First-principles data

PET-OMat-S (machine-learned potential) run on hexagonal Ni₆PtCo (#187) finished: enthalpy of formation = 0.00 eV per atom
PBEsol+DMFT run on cubic SnNiFe (#216) finished: largest local d moment surviving at long times in the paramagnet = 2.429 μB, maximum instantaneous local moment of a d shell = 2.677 μB
GGA-PBEsol run on double perovskite strontium copper tellurate finished: largest single-site spin moment (m_max) = 0.603 μB [lab value: ordered moment = 0.69 μB (tetragonal double perovskite, powder, for Cu, 1.5 K, neutron diffraction)]
GGA-PBEsol run on Fe2CoNi5 (Pmmm) finished: largest Co–ligand distance in the first coordination shell = 2.473 Å